monoclinic In2SiGeO7 (space group Cm)
functional: DFT (PBE)
remark: doubtful
hole conductivity effective mass (directional harmonic mean): 2.373 m₀

trigonal In3AsSb2 (space group P3m1)
functional: HSEsol
calculated bandgap energy: 0.00 eV

orthorhombic YSc2Ga2N5 (space group Imm2), +1.6% [001] uniaxial strain, lateral dimensions fixed
functional: r2SCAN+D3(BJ)
electron effective mass: 0.36 m₀

monoclinic W4S3Se2Te3 (space group Pm), ε_biax = -1.5% in the (001) plane
functional: r2SCAN+rVV10
distance from Se to its farthest first-shell neighbor: 2.566 Å
out-of-plane strain normal to (001): 1.175 %

hafnium disulfide, isolated sheet, uniaxially strained by +2% along a shortest lattice vector
functional: RPBE
E_vac − E_CBM: 4.95 eV

rhombohedral Al3GaSe6 (space group R3)
functional: DFT-LDA
remark: doubtful: the gap is so narrow that the bands may be inverted
hole conductivity effective mass (directional harmonic mean): 0.485 m₀

MnP-type WP (space group Pnma)
functional: LDA (VWN)
calculated bandgap energy: 0.00 eV
experiment: band gap = 0 eV (B31, a metal, no gap)

rhombohedral ScInO3 (space group R3c)
functional: DFT (PBEsol)
ε(0): 16.5

NaNbS2 (space group P63/mmc), -1.5% biaxial strain in the (0001) plane
functional: DFT (r2SCAN)
calculated Eg^dir: 1.576 eV

orthorhombic cadmium chloride (space group Pnnm)
functional: DFT-LDA
V/N: 23.0 A^3/atom
experiment: CdCl2 (R-3m): volume = 24.94 Å³/atom (diffraction)

zirconium disulfide, isolated sheet, lattice parameters set to ZrSe2 values
functional: HSE06@PBE
valence band maximum below the vacuum level: 7.41 eV

cubic Na2TaNbSe6 (space group Fm-3m), at 4 GPa
functional: DFT (r2SCAN)
V/N: 24.7 A^3/atom

cubic Sr2ZrFeO6 (space group Fm-3m)
functional: DFT-LDA
electronic density of states near the Fermi level (within about 0.2 eV): 0.360 states/eV per atom
spin polarization ratio near the Fermi energy: -99.92 %
highest spin magnetic moment among all atomic sites: 1.733 Bohr magnetons

tetragonal MnFePdNi (space group P4mm)
functional: DFT (PBEsol)
unit cell dimension a: 2.670 Å
unit-cell edge length c: 7.001 Å
density: 9.179 g/cm³
nearest-neighbor distance averaged over all atoms: 2.522 Å

tetragonal Fe2Co3Ag3 (space group P4mm)
functional: DFT-LDA
electronic density of states near the Fermi level (within about 0.2 eV): 0.789 states/eV per atom
spin polarization ratio near the Fermi energy: -55.82 %
highest spin magnetic moment among all atomic sites: 2.786 Bohr magnetons

trigonal CaZnO2 (space group P3m1)
functional: DFT (PBE)
remark: doubtful: it includes the strain energy of another functional's geometry
ΔHf: -2.03 eV per atom